La4Mg5Ge6 (Cmc21): calculated and measured properties

### Volume
| source | value | notes |
|---|---|---|
| r2SCAN meta-GGA | 24.68 Å³/atom | calculated |
| experiment | 24.43 Å³/atom | 296 K, diffraction |